Q: What does PET-OMat-S (machine-learned potential) give for orthorhombic LiMnRhO$_{4}$ (Imma) (uniaxial [100] strain of +2%, laterally clamped)?
A: The ΔE vs. the undeformed cell is 2.621 meV per atom and the uniaxial stress (+ tensile, − compressive) is 3.802 GPa.

Task: estimate the PBE result for hexagonal In$_{2}$ScLaO$_{6}$ (P$\bar{6}$m2).
Answer: elastic stiffness coefficient c$_{33}$ 173.0 GPa, elastic stiffness coefficient c$_{44}$ 33.76 GPa and ν (Hill average) 0.396

Q: What does r2SCAN give for rhombohedral CdAl (R$\bar{3}$m)?
A: The calculated band gap E$_{g}$ is 0.00 eV.

Q: What does MEAM (force field) give for rhombohedral NiAl (R$\bar{3}$m) ((0001) biaxial strain, ε = +1.5%)?
A: The ΔE vs. the undeformed cell is 1.763 meV per atom and the mean biaxial stress (tension positive) is 1.440 GPa.

Task: estimate the PBE result for pyrochlore Bi$_{2}$Sn$_{2}$O$_{7}$ (uniaxial [001] strain of +2%, laterally clamped).
Answer: ΔE vs. the undeformed cell 4.020 meV per atom and uniaxial stress (+ tensile, − compressive) 4.861 GPa

Task: estimate the PBEsol result for hexagonal CuO (P6$_{3}$mc).
Answer: density 5.995 g cm⁻³, nearest-neighbor distance averaged over all atoms 1.898 Å, lattice parameter along the a axis 3.084 Å, c 5.350 Å and average Cu-site bond length (4 nearest neighbors) 1.931 Å
In experiments on CuO (tenorite, C2/c), the density is 6450 kg/m³.

Task: estimate the revTPSS result for cubic PbTiO$_{3}$ (Pm$\bar{3}$m) (remark: without LO-TO splitting).
Answer: highest Γ-point phonon frequency 534 1/cm
Experiment gives PbTiO3 (tetragonal perovskite, P4mm) a highest zone-centre phonon of 626.8 cm⁻¹ (ceramic, 300 K, unpolarised Raman).

Q: What does LDA give for trigonal Ti$_{2}$Se$_{2}$STe (P3m1) (at 2 GPa)?
A: The average volume per atom is 20.1 Å³ per atom.

Task: estimate the PBE result for LiPd (Pm-3m) (on the lattice of MgPd).
Answer: bulk modulus 25 GPa

Task: estimate the vdW-DF2 result for CaSrZr2O6 (Amm2) (remark: doubtful: it includes the strain energy of another functional's geometry).
Answer: E$_{f}$ -3.62 eV per atom

Q: What does PBEsol give for tetragonal BaAl$_{2}$TiO$_{6}$ (P4/mmm)?
A: The lattice parameter along the a axis is 3.729 Å, the c is 7.392 Å, the density is 5.414 g cm⁻³ and the nearest-neighbor distance averaged over all atoms is 1.982 Å.

Task: estimate the PBE result for CrN (I4/mmm) (+2.25% shear strain between [110] and [001]).
Answer: nearest-neighbor distance averaged over all atoms 2.060 Å, shortest N–neighbor distance in the first coordination shell 2.060 Å and longest N–X distance (X = first-shell neighbor) 2.074 Å

Q: What does PBEsol give for orthorhombic Y$_{2}$Al$_{2}$GeSi (Amm2)?
A: The longest Ge–X distance (X = first-shell neighbor) is 3.029 Å.

Q: What does PBE+U give for orthorhombic EuGa$_{2}$B$_{2}$O$_{7}$ (Cmcm)?
A: The maximum spin magnetic moment on a single atom is 6.740 μB.

Q: What does PBE give for trigonal GaAlSb$_{2}$ (P3m1)?
A: The elastic stiffness coefficient c$_{44}$ is 22.27 GPa, the ν (Hill average) is 0.249, the empirical-model Hv is 4.276 GPa, the speed of sound (longitudinal, polycrystalline) is 4.267 km/s, the polycrystalline transverse sound velocity is 2.468 km/s and the θ$_{D}$ from the mean sound velocity is 261.4 K.
In the lab, Al0.5Ga0.5Sb (alloy, F-43m) shows a Knoop hardness of 335 kgf/mm² (polycrystal).

Q: What does PBE give for PbZrO3 (Amm2) (-2.4% biaxial strain in the (001) plane)?
A: The calculated minimum direct band gap is 2.989 eV.